When Ni2CoFe in #139 ((001) in-plane biaxial strain of +1.2%) is calculated with DFT (PBEsol), the volume is 10.7 Å3/atom. When CS2 in #64 (at a pressure of 1 GPa) is calculated with DFT-LDA, the calculated minimum direct band gap is 2.052 eV. When C6H2Cl2O4 in P21/c is calculated with r2SCAN+D3(BJ), the volume is 12.1 Å3/atom. Experiment gives it a volume of 12.31 Å³/atom (100 K, diffraction). When ReMoNb2S8 in #156 is calculated with HSEsol, the calculated energy band gap is 0.00 eV. When ZrMgS2 in #194 (same cell size and shape as MgZrSe2) is calculated with DFT (PBEsol), the C33 is 136.8 GPa, the C44 is 36.86 GPa, the isotropic Poisson ratio (VRH) is 0.194, the longitudinal sound velocity vl (polycrystalline) is 5.467 km/s, the transverse sound velocity vt of the polycrystalline aggregate is 3.368 km/s and the elastic Debye temperature θD is 409.0 K. When GaCu6 in #166 is calculated with MACE-MPA-0 (machine-learned potential), the ΔEf is -0.03 eV/atom. When PbSnGe2 in #8 is calculated with BEEF-vdW (remark: doubtful: it includes the strain energy of another functional's geometry), the energy relative to the ordered Pmc21 structure is 3.874 meV atom⁻¹. We ran DD-RSH-CAM on Cd3MgS2Te2 in Pmm2 (-1.6% biaxial strain in the (100) plane) and found that its calculated energy band gap is 1.82 eV. We ran DFT (PBEsol) on Ir2FeCr in #47 ((001) in-plane biaxial strain of +3%) (remark: doubtful) and found that its mean density of states in a window of roughly ±0.2 eV centred on EF is 1.071 states/eV per atom, its mean Fermi velocity ⟨vF⟩ is 3.218 10⁵ m/s, its spin polarization ratio near the Fermi energy is -7.00 %, its maximum local spin moment is 2.489 μB, its spin-orbit-induced magnetic anisotropy energy (positive for an easy axis) is -0.402 meV atom⁻¹ and its magnetocrystalline anisotropy energy density (positive for an easy axis) is -4.840 MJ/m³. When YAg2Ga2 in I4/mmm (at 10 GPa) is calculated with DFT (PBEsol), the mean density of states in a window of roughly ±0.2 eV centred on EF is 0.521 states/eV per atom. When ordered Ta0.5Nb0.5N in #8 is calculated with DFT (PBEsol), the ΔEf is -0.92 eV/atom. When 1T-TiSe2 (under a pressure of 4 GPa, starting symmetry P-3c1) is calculated with PET-OMat-S (machine-learned potential) (remark: doubtful: it includes the strain energy of another functional's geometry), the relative enthalpy ΔH vs. the R-3m polymorph is -56.06 meV atom⁻¹. When FePtCo4 in #25 is calculated with OFR2 (remark: doubtful: it includes the strain energy of another functional's geometry), the ΔEf is -0.03 eV/atom. When ZnHgPb3S5 in #160 is calculated with r2SCAN meta-GGA, the ΔEf is -0.46 eV/atom. When Co2Ni3Pt5Cu6 in P1 (P1 order with 41% unlike pairs) is calculated with r2SCAN meta-GGA, the mean density of states in a window of roughly ±0.4 eV centred on EF is 0.748 states/eV per atom, the spin polarization ratio near the Fermi energy is -43.76 %, the maximum local spin moment is 2.093 μB and the energy measured from that of the P1 ordering with an unlike-pair fraction of 59% is 37.87 meV atom⁻¹. We ran r2SCAN meta-GGA on Mo3Cr in #225 (at a pressure of 5 GPa) and found that its isotropic Poisson ratio (VRH) is 0.301, its longitudinal sound velocity vl (polycrystalline) is 6.883 km/s, its transverse sound velocity vt of the polycrystalline aggregate is 3.673 km/s and its elastic Debye temperature θD is 502.5 K.